DFT results

We ran PET-OMat-S (machine-learned potential) on Ti2PdNiSi4 in Pm (at 3 GPa) and found that its volume is 14.0 Å³/atom.
We ran GFN1-xTB (tight binding) on ordered W₀.₅Mo₀.₅S₀.₇₅Se₁.₂₅ in P3m1 and found that its volume is 18.4 Å³/atom.
Measurements on LaAlO3 (Pm-3m) find a volume of 11.11 Å³/atom (diffraction). We ran MACE-MPA-0 (machine-learned potential) on LaAlO3 in R3m and found that its volume is 13.7 Å³/atom.
We ran DFT-PBE on ordered In₀.₅Ga₀.₅N in P3m1 (under uniaxial strain of +2% in the [11-20] direction) and found that its volume is 14.0 Å³/atom.
When TiNiAl₂ in I4/mmm (under uniaxial strain of +1.5% in the [001] direction) is calculated with DFT-PBE, the volume is 14.2 Å³/atom.
Experiment gives TiRh (P4/mmm) a volume of 14.95 Å³/atom (diffraction). We ran SCAN on B2 TiRh in Pm-3m and found that its volume is 14.7 Å³/atom.
We ran GFN1-xTB (tight binding) on zincblende Si₀.₅Ge₀.₅ in F-43m and found that its volume is 23.1 Å³/atom.
When ordered Cd₀.₅Hg₀.₅Te in Cm is calculated with r²SCAN+D3(BJ), the volume is 34.7 Å³/atom.
In experiments on unstrained TiRu (Pm-3m), the volume is 14.42 Å³/atom (diffraction). We ran SevenNet-l3i5 (machine-learned potential) on B2 TiRu in Pm-3m (under uniaxial strain of +1% in the [001] direction) and found that its volume is 14.7 Å³/atom.
We ran RPBE on CrFeHgZn in P4mm (at 2 gigapascals) (remark: not the ground state; doubtful: it relaxed to a cell whose proportions differ from the given one's by over 8%) and found that its volume is 16.0 Å³/atom.
We ran DFT (LDA) on Ge₂Ga₂Te₅ in P-3m1 (+1% biaxial strain parallel to (0001)) and found that its volume is 26.0 Å³/atom.
We ran DFT (LDA) on InGa₂P₃ in Cm (under uniaxial strain of +1.5% in the [100] direction) and found that its volume is 21.5 Å³/atom.
We ran DFT-PBE on YB₅C in P4mm and found that its volume is 9.5 Å³/atom.
When In₃GaAl₂N₆ in P3m1 (P3m1 configuration, 0% heteroatomic pairs) is calculated with PET-OMat-S (machine-learned potential), the volume is 13.5 Å³/atom.
We ran MACE-MPA-0 (machine-learned potential) on Cs4Cl3Br in Pmmm and found that its volume is 38.3 Å³/atom.
When Ru₄Pt₂NiAl₇ in P4mm (under uniaxial strain of +2.4% in the [110] direction) is calculated with DFT-PBEsol, the volume is 13.4 Å³/atom.